* BiTl$_{2}$AsTe$_{4}$ (P2/m): DFT (PBEsol) mean atomic volume 31.7 Å3/atom
* ZnLuPO (R-3m): r2SCAN meta-GGA mean atomic volume 15.7 Å3/atom
* Zr3V2Zn (P4/mmm): r2SCAN meta-GGA (remark: not the ground state; doubtful) mean atomic volume 18.3 Å3/atom
* TaCo$_{2}$Si$_{2}$ (I4/mmm): DFT-LDA mean atomic volume 12.1 Å3/atom
* AlInGa2As3Sb (Amm2): DFT (PBEsol) mean atomic volume 25.5 Å3/atom
* Y3AgZn2 (P4/mmm): r2SCAN meta-GGA mean atomic volume 23.0 Å3/atom
* ordered W$_{0.5}$Mo$_{0.5}$Pt$_{2}$ (P4/mmm): TPSS mean atomic volume 15.3 Å3/atom
* Ag$_{2}$PdLiZr$_{8}$ (I4/mmm): HSE06 hybrid DFT mean atomic volume 20.9 Å3/atom
* SrBaGe (F-43m): DFT-LDA mean atomic volume 37.6 Å3/atom
* AgIr$_{2}$Ca$_{2}$ (Immm): MACE-MPA-0 (machine-learned potential) mean atomic volume 21.8 Å3/atom
* Al$_{5}$Cr (P6$_{3}$22): SCAN+rVV10 mean atomic volume 14.3 Å3/atom
* In6P3SbAs2 (C2/m): DFT (PBEsol) mean atomic volume 22.2 Å3/atom
* Zn$_{3}$CdGeO$_{6}$ (R3m): DFT-LDA mean atomic volume 11.6 Å3/atom
* AuPt$_{2}$Hf (I4/mmm), +1% biaxial strain in the (001) plane: DFT-LDA mean atomic volume 16.2 Å3/atom
* Mg2SiGe2 (Cm): HSE06 hybrid DFT mean atomic volume 21.1 Å3/atom
* PdCuIn2 (Fm-3m): HSE12s mean atomic volume 17.2 Å3/atom
* Ga3AlN4 (R3m): GFN1-xTB (tight binding) mean atomic volume 12.8 Å3/atom
* lithium hafnate (C2/m): DFT (PBEsol) mean atomic volume 10.1 Å3/atom
* Ni3RhSi8 (Pm-3m): r2SCAN meta-GGA mean atomic volume 13.4 Å3/atom
* molybdenum trisulfide (Imma), +2% biaxial strain in the (001) plane: HSE06 hybrid DFT mean atomic volume 19.2 Å3/atom
* GaCu$_{2}$Sr (R-3m): r2SCAN meta-GGA mean atomic volume 20.7 Å3/atom [measured: volume 20.96 Å³/atom (diffraction)]
* MoCoN$_{2}$ (P6$_{3}$mc): HSE06 hybrid DFT (remark: doubtful) mean atomic volume 10.3 Å3/atom
* TlAsF$_{4}$ (C2): r2SCAN meta-GGA mean atomic volume 18.7 Å3/atom
* NbHf$_{3}$CN$_{3}$ (Pmm2): r2SCAN-L mean atomic volume 11.6 Å3/atom
* NaCuC2 (P4/mmm), -1% biaxial strain in the (110) plane: r2SCAN meta-GGA mean atomic volume 16.8 Å3/atom
* AgCoTe$_{4}$ (P2/m), at 1.5 GPa: BEEF-vdW mean atomic volume 25.5 Å3/atom
* Cu2CdPbSe2Te2 (Fmm2, orthorhombic), under an applied pressure of 2 GPa: r2SCAN meta-GGA mean atomic volume 27.2 Å3/atom
* Zn3Ge3P3SbAs2 (Cm): SG4 mean atomic volume 21.8 Å3/atom
* PtAl$_{3}$ (Pm-3m): DFT (PBEsol) mean atomic volume 14.8 Å3/atom
* Pt3Au2 (P-3m1), +2% biaxial strain in the (11-20) plane: r2SCAN meta-GGA mean atomic volume 16.5 Å3/atom
* Mg3CuGa2Al3 (P-62m): SevenNet-0 (machine-learned potential) mean atomic volume 18.1 Å3/atom
* AlCuZr (Imma): r2SCAN meta-GGA mean atomic volume 16.2 Å3/atom